As measured, GaAl2N3 (alloy, P63mc) has a band gap of 4.87 eV (film, optical transmittance and reflectance). r2SCAN predicts that GaAl2N3 (P3m1, #156) (-2% uniaxial strain parallel to [0001]) has a computed Eg^dir of 3.704 eV.
r2SCAN gives BaAg2F8 (I422) a computed Eg^dir of 2.221 eV.
HSE06 predicts that ordered Zr0.5Ti0.25Hf0.25O2 (C222, #21) (in the unit cell of Zr2TiGeO8) has a computed Eg^dir of 4.810 eV.
DSH predicts that BaMgTl2Cl6 (R-3, #148) has a computed Eg^dir of 6.628 eV.
PBEsol gives Ga2AlP2Sb (I-4m2, #119) (4.5 GPa) a computed Eg^dir of 0.519 eV.
HSE06 predicts that Be2Zn3Se4Te (R3m, #160) has a computed Eg^dir of 2.529 eV.
r²SCANh predicts that ordered CuGaS0.5Te1.5 (C2, #5) (+5.4% shear deformation between [100] and [010]) has a computed Eg^dir of 1.320 eV, a strain-induced change in total energy of 9.723 meV/atom and a shear stress of 2.320 GPa.
vdW-DF3-opt2 predicts that NaZnSeH (R-3m, #166) ((11-20) in-plane biaxial strain of +1.5%, no out-of-plane cell relaxation) has a computed Eg^dir of 1.912 eV.
HSE06 predicts that GaAl4P5 (I-4) has a computed Eg^dir of 2.782 eV.
HSE06 predicts that Cs2SeF2Cl4 (I4/mmm) (+1.5% uniaxial strain along [110]) has a computed Eg^dir of 3.801 eV.
HSE06+D3(BJ) predicts that AsSeCl (P21/m, #11) has a computed Eg^dir of 1.432 eV, a hole eff. mass (directional harmonic avg.) of 1.030 mₑ, a GH of 12.14 GPa, a Young's modulus E in the Hill approximation of 31.52 GPa and a Poisson's ratio (Hill) of 0.298.
evGW0@r²SCAN predicts that Na4Au2PBi (Amm2) has a computed Eg^dir of 0.647 eV.